Calculated properties

ordered Cd₀.₅Hg₀.₅S in Cm, ε_[100] = +1%, uniaxial | Stillinger-Weber (force field) | volume per atom 25.1 Å^3/atom
CO2 in P3121 | GGA-PBE | calculated direct gap Eg,dir 6.309 eV
Co₂PtPd in Pmmm, biaxially strained by -1.5% in the (001) plane | GGA-PBEsol | longest Pd bond length in the first coordination shell 2.669 Å | strain along the (001) plane normal 1.081 %
VCrN2 in Pmm2 | PET-OMat-S (machine-learned potential) | ΔEf -0.94 eV atom⁻¹
Co₄PtSi₁₀ in C2/m | MACE-MPA-0 (machine-learned potential) | ΔEf -0.48 eV atom⁻¹
OsSbS in P21/c | PET-OMAD-S (machine-learned potential) | volume per atom 18.3 Å^3/atom
HfCo₂NiSi₄ in Pm | r²SCAN | theoretical density 7.557 g/cm³ | mean nearest-neighbor separation 2.335 Å | a-axis length 4.699 Å | length of lattice vector b 3.725 Å | c-axis lattice parameter 5.907 Å | conventional-cell β 96.69 deg
Fe2Co3Pt7Ni2 in P4mm | SevenNet-0 (machine-learned potential) | Hill shear modulus 61.53 GPa | Hill Young's modulus EH 168.0 GPa | elastic tensor component C11 308.6 GPa | elastic tensor component C12 161.6 GPa | elastic tensor component C13 166.9 GPa | elastic tensor component C33 268.4 GPa
SnSi2CGe2 in I-4m2, -1.6% biaxial strain in the (001) plane | rev-vdW-DF2 (remark: doubtful) | DOS within ~0.2 eV of EF 0.309 states/eV per atom
BaAu₂O₄ in I4₁/a | GGA-PBEsol | volume per atom 15.4 Å^3/atom [measured: volume 15.14 Å³/atom (diffraction)]
ordered In₀.₆Ga₀.₄P₀.₄As₀.₆ in R3m, at 2 GPa | r²SCAN | volume per atom 24.4 Å^3/atom
ordered YSc₁.₅Al₀.₅N₃ in Cm | PET-OMAD-S (machine-learned potential) | lowest optical phonon frequency at Γ (imaginary shown as negative) 76.75 cm-1
B2 IrAl | revTPSS | volume per atom 13.4 Å^3/atom
Ga₂AlP₃ in I-4m2, biaxially strained by +0.75% in the (001) plane | HSE06@PBE | calculated direct gap Eg,dir 2.383 eV
CuPt-ordered Ga2AsSb in R3m | GGA-PBE | a-axis length 4.240 Å | c-axis lattice parameter 20.78 Å | theoretical density 5.175 g/cm³ | mean nearest-neighbor separation 2.549 Å | shortest Ga nearest-neighbour distance 2.498 Å | longest Ga bond length in the first coordination shell 2.688 Å
ordered W₀.₅Mo₀.₅Te₂ in P-6m2, at 4 GPa | LDA | calculated direct gap Eg,dir 0.833 eV
MgSnN₂ in R-3m | GGA-PBEsol | hole conductivity effective mass (directional harmonic mean) 0.997 m_0 | Hill shear modulus 124.0 GPa | Hill Young's modulus EH 299.2 GPa | elastic tensor component C11 387.9 GPa | elastic tensor component C12 93.43 GPa
MgZnSnO₄ in Imma, at 1.5 GPa | GGA-PBEsol | longest Zn bond length in the first coordination shell 2.168 Å | volumetric strain -0.995 %
Co₃Cu₂ in P3m1, (0001)-plane biaxial strain: +2%, cell clamped out of plane | GGA-PBEsol | DOS within ~0.2 eV of EF 0.869 states/eV per atom | spin polarization near the Fermi level -60.90 % | largest local spin magnetic moment μ_spin 1.663 μB
α-HgS, biaxially strained by -3% in the (0001) plane | PET-OMat-S+D3(BJ) (machine-learned potential) | ΔE vs. the undeformed cell 5.736 meV atom⁻¹ | half-trace of the in-plane stress tensor (compression negative) -1.379 GPa
P₂O₃ in Pccn | PET-OMAD-S+D3(BJ) (machine-learned potential) | volume per atom 13.0 Å^3/atom [measured: P2O3 (P21/m): volume 16.60 Å³/atom (diffraction)]
Zn₃Ag₃AsP₂ in P-6 | PET-OMAD-S (machine-learned potential) | lowest optical phonon frequency at Γ (imaginary shown as negative) -107.0 cm-1
zinc-blende ZnS in F-43m, ε_[110] = +0.5%, uniaxial | r²SCAN+D3(BJ) | calculated direct gap Eg,dir 2.794 eV [measured: unstrained ZnS (sphalerite, F-43m): band gap 3.6 eV (at Γ)]
La₃Al in Pm-3m, in the unit cell of La₃In | LDA | elastic tensor component C44 24.70 GPa | νH 0.278 | longitudinal sound velocity vl (polycrystalline) 3.299 km/s | vt (polycrystal) 1.830 km/s | Debye temperature derived from elastic moduli 194.2 K [measured: unstrained La3Al (Pm-3m): Debye temperature 160 K (single crystal, calorimetric, T^3 term of the low-temperature heat capacity in 5 T)]